Experiment gives CsNbO3 (P21/c) a volume of 18.67 Å³/atom (diffraction). According to DFT-PBEsol, cesium niobate (space group R3m) has a V/N of 14.8 Å3/atom.
According to DFT (LDA), TiRhAl2 (space group P4/mmm) has a V/N of 14.2 Å3/atom.
According to DFT-PBEsol, LaSnSbO6 (space group P312) has a V/N of 14.2 Å3/atom.
At the DFT-PBEsol level, Au2In3 (space group P-3m1) shows a V/N of 22.6 Å3/atom.
At the DFT-r2SCAN level, PtPdPb (space group C2/m) shows a V/N of 18.4 Å3/atom.
At the DFT-r2SCAN level, Mg2C3 (space group C2/m) (+3.6% uniaxial strain along [001]) shows a V/N of 11.0 Å3/atom.
As measured, RbAuS2O8 (P-1) has a volume of 14.54 Å³/atom (diffraction). According to DFT-PBEsol, RbAuS2O8 (space group P-1) has a V/N of 15.3 Å3/atom.
According to DFT (LDA), aluminum monotelluride (space group Fm-3m) (+0.75% uniaxial strain along [001]) has a V/N of 23.8 Å3/atom.